Simulation summary

[MACE-MPA-0 (machine-learned potential)] TiSnN₂ in R3̄m, rhombohedral (remark: without LO-TO splitting): ω_max(Γ) = 470 cm⁻¹
[PET-OMat-S (machine-learned potential)] ordered Sn₀.₄Si₀.₆ in R3̄m, rhombohedral: volume = 26.1 A^3/atom
[DFT (PBEsol)] Zr₃Sr₂BaO₉ in P3̄m1, trigonal: volume = 14.2 A^3/atom
[PBEsol+D3] MgCdZn2O4 in Amm2: heat of formation = -1.77 eV/atom
[GFN1-xTB (tight binding)] WNbS₄ in P6̄m2, hexagonal, under biaxial strain of +4.5% in the (0001) plane: calculated bandgap = 0.00 eV
[rev-vdW-DF2] BiSc3Se2Te4 in R3m: heat of formation = -1.08 eV/atom
[revPBE] SnCdF₆ in R3̄, rhombohedral: electron band mass = 0.55 m0
[HSE06 hybrid DFT] HgNiF₃ in Pm3̄m, cubic: maximum local spin moment = 1.820 Bohr magnetons
[DFT (PBE)] SnTiPb₂O₆ in Pmm2, orthorhombic, under uniaxial strain of +0.5% in the [100] direction: calculated minimum vertical band gap = 1.900 eV
[PET-OMat-S (machine-learned potential)] ZnMnTe₂ in R3m, rhombohedral (remark: not the ground state): volume = 30.9 A^3/atom
[LAK] NbTi₂Hf₂N₅ in Cm, monoclinic: density of electronic states g(E) within roughly 0.2 eV on either side of the Fermi level = 0.290 states/eV per atom
[WC] Hf3TiW8 in R3m: density of electronic states g(E) within roughly 0.4 eV on either side of the Fermi level = 0.479 states/eV per atom
[DFT (PBE)] ordered Ba₀.₅Ca₀.₅RuO₃ in I4̄2m, tetragonal: density of electronic states g(E) within roughly 0.2 eV on either side of the Fermi level = 0.791 states/eV per atom
[DFT (PBE)] SnTiSr₂O₆ in Pmm2, orthorhombic: calculated bandgap = 2.29 eV
[PET-OMAD-S (machine-learned potential)] SnSi7Ge8 in P-4m2: incompressibility = 72 GPa
[HSE03] ordered ZnSe₀.₂₅Te₀.₇₅ in P4̄m2, tetragonal: calculated minimum vertical band gap = 1.924 eV
[TPSS] CsPbClBr2 in P4/mmm: calculated minimum vertical band gap = 1.945 eV; vs expt.: CsPbClBr2 (alloy, Pnma): band gap = 2.59 eV
[DFT-LDA] RbAu in Pm-3m: volume = 28.3 A^3/atom; vs expt.: volume = 34.64 Å³/atom (diffraction)
[PW91] TiGeO₄ in P4̄m2, tetragonal, at p = 4 GPa: calculated minimum vertical band gap = 1.990 eV
[rev-vdW-DF2] ordered PdSe₁.₅S₀.₅ in P2₁, monoclinic: unit-cell parameter a = 5.885 angstrom, cell parameter along the b axis = 5.788 angstrom, c = 7.263 angstrom, mass per unit volume = 6.468 g/cm3, mean NN distance = 2.373 angstrom, β (conventional cell) = 90.74 degrees
[GW (G₀W₀@LDA)] NaFeN in P63mc, +1% biaxial strain in the (10-10) plane: calculated bandgap = 0.51 eV
[HSE06@PBE] MoS₂, two-dimensional crystal, ε_biax = -1.2% in plane: calculated minimum vertical band gap = 2.347 eV
[MS2] CdSiAs₂ in I4̄2d, tetragonal, constrained to the ZnSiAs₂ lattice: hole effective mass (harmonic mean over directions) = 0.234 m0
[DFT (PBEsol)] GaInB2N4 in P2/m: transverse elastic wave velocity in the polycrystal = 2.954 km s⁻¹, θD from the mean sound velocity = 443.5 K
[DFT (PBEsol)] In₃N₂As in Imm2, orthorhombic, under biaxial strain of -2% in the (001) plane: maximum first-shell bond length around arsenic = 2.606 angstrom, strain component in the direction normal to (001) = 2.673 %
[DFT (PBEsol)] ordered GaP₀.₅As₀.₅ in P3m1, trigonal, under biaxial strain of -1% in the (101̄0) plane: c = 6.381 angstrom, mass per unit volume = 4.846 g/cm3, mean NN distance = 2.367 angstrom, shortest Ga–neighbor distance in the first coordination shell = 2.347 angstrom, maximum first-shell bond length around gallium = 2.436 angstrom, strain component in the direction normal to (101̄0) = 0.577 %
[DFT (PBE)] roaldite (Fe₄N), AFM stacking of FM (111) layers: density of electronic states g(E) within roughly 0.4 eV on either side of the Fermi level = 1.262 states/eV per atom, maximum local spin moment = 2.623 Bohr magnetons, ΔE relative to the FM-initialized calculation = 165.3 meV per Fe atom; vs expt.: Fe4N (γ', Pm-3m): ordered moment = 2.01 μB (for Fe, Fe(II) face-centre site, neutron or hyperfine field)
[r2SCAN+D3(BJ)] Sn₂MoTaS₈ in Pmm2, orthorhombic, under biaxial strain of -0.5% in the (010) plane: density of electronic states g(E) within roughly 0.4 eV on either side of the Fermi level = 0.323 states/eV per atom, strain energy Es = 0.643 meV/atom, mean in-plane normal stress in the tension-positive convention = -0.932 GPa
[PET-OMAD-S (machine-learned potential)] orthorhombic MgGeN₂, under biaxial strain of -1.5% in the (001) plane: volume = 11.6 A^3/atom
[PBE+D3(BJ)] InSb-I, under uniaxial strain of +1% in the [001] direction: calculated bandgap = 0.00 eV; vs expt.: unstrained InSb (F-43m): band gap = 0.16 eV
[MACE-MPA-0 (machine-learned potential)] cubic NbKO₃, under biaxial strain of -2% in the (001) plane (remark: without LO-TO splitting): ω_max(Γ) = 500 cm⁻¹; vs expt.: unstrained NbKO3 (cubic, Pm-3m): highest zone-centre phonon = 815 cm⁻¹ (1180 K, LO3 mode, IR reflectance)
[r2SCAN meta-GGA] ZrSiO₄ in Pmn2₁, orthorhombic: volume = 10.3 A^3/atom; vs expt.: ZrSiO4 (I41/amd): volume = 10.91 Å³/atom (diffraction)